crystal; space group; case; theory; remark; result; measured
orthorhombic Pb₂MgSSe₂; Imm2; under uniaxial strain of +0.75% in the [100] direction; DFT (PBEsol); -; lowest q = 0 optical phonon frequency ν_opt (minus sign if imaginary) 41.45 cm^-1; -
tetragonal EuY₂O₄I; P4/mmm; -; DFT (PBEsol); -; volume per atom 18 Å3/atom; -
omega-Fe; -; -; MACE-MPA-0 (machine-learned potential); without LO-TO splitting; ω_max(Γ) 199 cm^-1; -
cubic Au₃Li; Pm3̄m; -; HSE06 hybrid DFT; -; lowest q = 0 optical phonon frequency ν_opt (minus sign if imaginary) 88.15 cm^-1; -
zinc-blende SiGe; F-43m; +2.25% uniaxial strain along [110], other dimensions held; r2SCAN meta-GGA; without LO-TO splitting; ω_max(Γ) 411 cm^-1; Si0.5Ge0.5 (diamond-type random alloy, Fd-3m): highest zone-centre phonon = 490 cm⁻¹ (film, 300 K, Raman scattering)
InWN3; R3c; -; DFT (PBEsol); -; "lowest q = 0 optical phonon frequency ν_opt (minus sign if imaginary) 125.0 cm^-1; one-third of the trace of the high-frequency dielectric tensor 11.86; isotropically averaged refractive index n(λ → ∞) 3.444; double refraction (ne − no) -0.566"; -
orthorhombic ordered RbVBr₂.₅Cl₀.₅; Amm2; -; HISS; not the ground state; largest local spin magnetic moment μ_spin 2.665 Bohr magnetons; -
hexagonal ordered In₀.₂₅Al₀.₇₅Se; P6₃mc; 1.5 GPa; HSE06+D3(BJ); -; volume per atom 24 Å3/atom; -
monoclinic ordered Mg₀.₅Cd₀.₂₅Zn₀.₂₅Se₀.₇₅S₀.₂₅; Cm; -; r2SCAN meta-GGA; -; volume per atom 25 Å3/atom; -
half-Heusler ErPtBi; -; +2% equibiaxial strain in (001), other strain components zero; HSE06 hybrid DFT; -; "density of states N(E) averaged over approximately EF ± 0.2 eV 0.028 states/eV per atom; spin polarization near the Fermi level -0.66 %; largest local spin magnetic moment μ_spin 2.986 Bohr magnetons"; -
zinc-blende MgSe; F-43m; at 1.5 GPa; DFT-LDA; -; volume per atom 25 Å3/atom; -
cubic Ru₃Rh; Pm3̄m; -; DFT-LDA; -; bulk modulus B0 349 GPa; -